Computed values

crystal	space group	case	measured	method	remark	result
HgZn₄S₃Se₂	Cm	ε_biax = -1% in the (0001) plane	-	DFT-PBEsol	-	maximum first-shell bond length around zinc 2.438 Å; perpendicular strain ε⊥ along the (0001) normal 0.689 %
W₂Mo₂GeSi₇	P4mm	-	-	DFT-r2SCAN	-	V/N 13.6 A^3/atom
Ti₂Te₂P	-	two-dimensional crystal	-	WC	-	electronic density of states near the Fermi level (within about 0.2 eV) 0.457 states/eV per atom
In₄GaAlP₆	Cm	+1.12% shear, axes [001] and [010]	-	r2SCAN+D3(BJ)	-	calculated E_gap 1.47 eV
lanarkite-type lead oxymolybdate	-	-	volume = 16.98 Å³/atom (diffraction)	PET-MAD-S 1.6 (machine-learned potential)	-	V/N 17.5 A^3/atom
Ga4PAs2Sb	Pmm2	-	-	DFT-PBEsol	-	V/N 23.3 A^3/atom
Zr₃Cl₄F₂	-	two-dimensional crystal, -0.75% in-plane uniaxial strain perpendicular to the shortest lattice vector	-	DFT-PBEsol	-	calculated E_gap 1.08 eV
alpha-cristobalite germanium oxide	P4₁2₁2	+1.6% biaxial (110) strain at constant perpendicular cell length	-	DFT-PBEsol	-	mean nearest-neighbour (NN) spacing 1.753 Å; minimum first-shell distance around O 1.753 Å; maximum first-shell bond length around oxygen 1.757 Å
ZrSiC₂	Cm	-2% uniaxial deformation along [001]	-	DFT-PBE	-	calculated minimum vertical band gap 0.215 eV
CdZn₃O₄	Cm	+2% biaxial (100) strain at constant perpendicular cell length	CdZn3O4 (alloy, P63mc): band gap = 2.46 eV (film, near-band-edge luminescence)	HSE06@PBE	-	calculated minimum vertical band gap 1.891 eV
titanium monosilicide	Cmmm	-	-	DFT-PBE	-	min. optical phonon freq. at Γ (imag. as negative) 115.6 cm-1
B2 PdAl	-	at 10 GPa	-	PET-OMAD-S (machine-learned potential)	without LO-TO splitting	maximum zone-center phonon frequency (no LO-TO splitting) 273 cm-1
B2 MgAg	Pm-3m	-	-	PBE+SOC	-	electronic density of states near the Fermi level (within about 0.2 eV) 0.281 states/eV per atom; Fermi-surface average of vF 12.64 10⁵ m/s
Au₂Ag₃Pd₃In₂	Pm	Pm-ordered, unlike-pair fraction 29%	-	DFT-PBE	-	electronic density of states near the Fermi level (within about 0.2 eV) 0.330 states/eV per atom
Ni	Fm-3m	-	volume = 10.94 Å³/atom (diffraction)	DFT-r2SCAN	-	V/N 10.5 A^3/atom
Ta₂NbPO₁₀	Pmm2	-	-	PET-OMat-S+D3(BJ) (machine-learned potential)	-	V/N 11.7 A^3/atom